Formula; Symmetry; System; experimental value; Theory; Remark; Result
Gd2O3; R-3c; (01-12) surface; -; r²SCAN; -; ionization energy 4.44 eV
rhombohedral MgNb2O6 (magnesium niobate); R3; -; MgNb2O6 (Pbcn): optical gap = 4.2 eV (single crystal, 15 K, optical absorption edge); HSE; -; calculated electronic band gap 4.93 eV
orthorhombic PdSe2; Pbca; start: HSE06, carriers: electrons; -; G0W0 from HSE06, with spin-orbit coupling where it matters, at 300 K; -; DOS mass of electrons mde from G0W0 quasiparticle bands 1.02 m₀
tetragonal Co1 N2 Ti1(110) slab; I-42d; -; -; r²SCAN; -; ionization energy 3.64 eV
rhombohedral Cr2 Ge1 Ni1 O6(11-26) slab; R3; -; -; r2SCAN+U; may be polar; surface energy 1.87 J/m^2
rhombohedral As2 Ba1 O8 Zn2; R-3; -; -; HSE; -; calculated electronic band gap 4.79 eV
monoclinic Au1 Cu1 O2; P21/c; temperature: 300; -; r2SCAN+U; -; "lattice thermal conductivity along the most conductive direction at 300 K (BTE, r2SCAN+U) 14.97 W/(m K); average κL at 300 K without isotope scattering (r2SCAN+U, phonon BTE) 11.70 W/(m K); four-phonon contribution to the total scattering rate of heat-carrying phonons at 300 K (BTE, r2SCAN+U) 18.6 %; Λ50 (r2SCAN+U phonon BTE, 300 K) 24.5 nm; κL along a at 300 K (BTE, r2SCAN+U) 9.37 W/(m K); lattice contribution to the thermal conductivity along b at 300 K (Peierls–Boltzmann equation, r2SCAN with a Hubbard U correction) 10.32 W/(m K)"
trigonal B2 P1 S1; P-3m1; -; -; HSE; -; calculated minimum direct energy gap 3.22 eV
tetragonal Co2 W1; I4/mmm; -; -; r²SCAN; -; heat of formation 0.14 eV atom⁻¹
orthorhombic In3 P1 S3; C2221; -; -; HSE; -; calculated electronic band gap 1.97 eV
rhombohedral As2 Ca1 Ge2; R-3m; -; -; r2SCAN+rVV10; -; incompressibility 56 GPa
cubic Ir2 La1; Fd-3m; -; -; r²SCAN; -; "crystal density 15.17 g/cc; decomposition energy ΔEd (compound minus competing phases) -115 meV/atom; D(EF) 0.31 per eV per atom"